Computed values

| crystal | symmetry | observed | theory | result |
|---|---|---|---|---|
| K2MgO6Pd2 | No. 12 | - | r2SCAN shifted to the HSE06 gap | refractive index at 589 nm normal to the ab plane 2.10; refractive index at 589 nm for light polarized along a 2.47; RI at 589 nm (along b) 2.48 |
| As2Ba2Mg | No. 72 | - | r2SCAN+rVV10 shifted to the HSE06 gap | refractive index at 589 nm for light polarized along a 3.26; RI at 589 nm (along b) 3.38; index of refraction for c-polarized light (589 nm) 3.54 |
| C14H14O2Se2 | No. 2 | - | r2SCAN+rVV10 shifted to the HSE06 gap | n (λ = 589 nm, E at 4° to a) 1.84; refractive index at 589 nm at 32° to the c axis 2.01; refractive index for 589 nm light polarised at an angle of 17° to the b-axis 2.01 |
| PbHgCl4 | C2/c | - | r2SCAN+rVV10 shifted to the HSE06 gap | RI at 589 nm (along b) 2.10; n (λ = 589 nm, E at 8° to a) 2.10; refractive index at 589 nm for light polarized nearly perpendicular to the ab plane 2.19 |
| Ag3Br2F6P | No. 12 | - | r2SCAN shifted to the HSE06 gap | n (λ = 589 nm, E at 24° to a) 1.75; RI at 589 nm (along b) 1.79; refractive index at 589 nm at 26° to the c axis 1.86 |
| O9Pa2PuRb3 | No. 164 | - | r2SCAN shifted to the HSE06 gap | n⊥c (λ = 589 nm) 2.09; index of refraction for c-polarized light (589 nm) 2.10 |
| Rh2TeSeBr2 | Cm | - | r2SCAN+rVV10 shifted to the HSE06 gap | index of refraction at 589 nm approximately perpendicular to the bc-plane 3.68; RI at 589 nm (along b) 4.28; refractive index at 589 nm at 8° to the c axis 4.40 |
| C6H6N4S2 | P21/c | - | r2SCAN+rVV10 shifted to the HSE06 gap | index of refraction at 589 nm approximately perpendicular to the bc-plane 1.84; RI at 589 nm (along b) 1.93; refractive index at 589 nm at 4° to the c axis 2.39 |
| CrMn2Na3S6 | No. 12 | - | r2SCAN shifted to the HSE06 gap | refractive index at 589 nm at 17° to the c axis 2.47; n (λ = 589 nm, E at 40° to a) 3.02; refractive index for 589 nm light polarised at an angle of 16° to the b-axis 3.75 |
| K3O6PdSc2 | No. 12 | - | r2SCAN shifted to the HSE06 gap | refractive index at 589 nm for light polarized nearly perpendicular to the ab plane 2.00; RI at 589 nm (along b) 2.19; n (λ = 589 nm, E at 7° to a) 2.23 |
| In2O6ScY | No. 146 | - | r2SCAN shifted to the HSE06 gap | n⊥c (λ = 589 nm) 2.04; index of refraction for c-polarized light (589 nm) 1.99 |
| C29H28O4 | No. 82 | - | r2SCAN+rVV10 shifted to the HSE06 gap | n⊥c (λ = 589 nm) 1.72; index of refraction for c-polarized light (589 nm) 1.74 |
| PbCm2Br2 | No. 164 | - | r2SCAN+rVV10 shifted to the HSE06 gap | n⊥c (λ = 589 nm) 1.88; index of refraction for c-polarized light (589 nm) 3.23 |
| La2N7P3 | No. 15 | - | r2SCAN shifted to the HSE06 gap | n (λ = 589 nm, E at 36° to a) 2.23; refractive index at 589 nm at 15° to the c axis 2.25; RI at 589 nm (along b) 2.33 |
| C10H10N2O4 | No. 2 | - | r2SCAN+rVV10 shifted to the HSE06 gap | RI (589 nm, ⊥ bc plane) 1.50; index of refraction for c-polarized light (589 nm) 1.83; refractive index for 589 nm light polarised at an angle of 14° to the b-axis 2.00 |
| β-germanium diselenide | No. 14 | GeSe2 (phase not stated): refractive index = 3.32 (at 589 nm, greatest principal value) | r2SCAN+rVV10 shifted to the HSE06 gap | refractive index at 589 nm at 16° to the c axis 2.63; n (λ = 589 nm, E at 15° to a) 2.70; RI at 589 nm (along b) 2.81 |
| AcNpRb2Te4 | No. 10 | - | r2SCAN+rVV10 shifted to the HSE06 gap | refractive index at 589 nm for light polarized nearly perpendicular to the ab plane 2.43; RI at 589 nm (along b) 2.68; n (λ = 589 nm, E at 3° to a) 2.78 |
| C2MgO6Tl2 | No. 148 | - | r2SCAN+rVV10 shifted to the HSE06 gap | n⊥c (λ = 589 nm) 2.07; index of refraction for c-polarized light (589 nm) 1.86 |
| 2H-molybdenum ditelluride | - | refractive index = 4.9 (2H, single crystal, in the basal plane, 77 K, long-wavelength limit, n-type), refractive index = 3.3 (2H, at 1550 nm, along c, spectroscopic ellipsometry) | r2SCAN+rVV10 shifted to the HSE06 gap | n⊥c (λ = 589 nm) 5.35; index of refraction for c-polarized light (589 nm) 4.13 |
| C14H26CoO6 | No. 2 | - | r2SCAN+rVV10 shifted to the HSE06 gap | n (λ = 589 nm, E at 52° to a) 1.52; refractive index for 589 nm light polarised at an angle of 34° to the b-axis 1.67; n (λ = 589 nm, E at 40° to a) 1.72 |
| BP4S3Br3 | P21/m | - | r2SCAN+rVV10 shifted to the HSE06 gap | n (λ = 589 nm, E at 6° to a) 2.24; RI at 589 nm (along b) 2.26; refractive index at 589 nm for light polarized nearly perpendicular to the ab plane 2.42 |
| CeCl2O2Sm | No. 99 | - | r2SCAN+U shifted to the HSE06 gap | n⊥c (λ = 589 nm) 1.96; index of refraction for c-polarized light (589 nm) 1.93 |
| Rb2AgCuCl4 | Fddd | - | r2SCAN+rVV10 shifted to the HSE06 gap | refractive index at 589 nm for light polarized along a 1.74; RI at 589 nm (along b) 1.73; index of refraction for c-polarized light (589 nm) 1.71 |
| Cl2S2U | No. 12 | - | r2SCAN+rVV10 shifted to the HSE06 gap | refractive index at 589 nm at 34° to the c axis 2.09; n (λ = 589 nm, E at 12° to a) 2.20; RI at 589 nm (along b) 2.27 |
| Cs2O12TaU3 | No. 12 | - | r2SCAN+U shifted to the HSE06 gap | RI at 589 nm (along b) 2.04; RI (589 nm, ⊥ bc plane) 2.04; index of refraction for c-polarized light (589 nm) 2.05 |
| CaBi3O(PO4)3 | P21/m | - | r2SCAN shifted to the HSE06 gap | n (λ = 589 nm, E at 13° to a) 1.91; refractive index at 589 nm at 21° to the c axis 1.96; RI at 589 nm (along b) 1.98 |
| O6Pt3Zn | No. 65 | - | r2SCAN shifted to the HSE06 gap | refractive index at 589 nm for light polarized along a 3.18; RI at 589 nm (along b) 3.23; index of refraction for c-polarized light (589 nm) 2.69 |
| CuS5TiY2 | No. 36 | - | r2SCAN shifted to the HSE06 gap | refractive index at 589 nm for light polarized along a 3.46; RI at 589 nm (along b) 3.55; index of refraction for c-polarized light (589 nm) 3.39 |
| C14H10N2OS | No. 7 | - | r2SCAN+rVV10 shifted to the HSE06 gap | n (λ = 589 nm, E at 46° to a) 2.06; refractive index at 589 nm at 22° to the c axis 2.08; RI at 589 nm (along b) 2.62 |
| KZn(HSO4)(SO4)·2H2O | No. 1 | - | r2SCAN shifted to the HSE06 gap | refractive index at 589 nm at 49° to the c axis 1.55; n (λ = 589 nm, E at 38° to a) 1.57; refractive index for 589 nm light polarised at an angle of 31° to the b-axis 1.57 |
| Ag2Cl6IrTl | No. 148 | - | r2SCAN+rVV10 shifted to the HSE06 gap | n⊥c (λ = 589 nm) 2.09; index of refraction for c-polarized light (589 nm) 2.10 |
| Cl8HfNa2Pb | No. 10 | - | r2SCAN+rVV10 shifted to the HSE06 gap | n (λ = 589 nm, E at 37° to a) 1.80; refractive index at 589 nm at 38° to the c axis 1.91; RI at 589 nm (along b) 1.92 |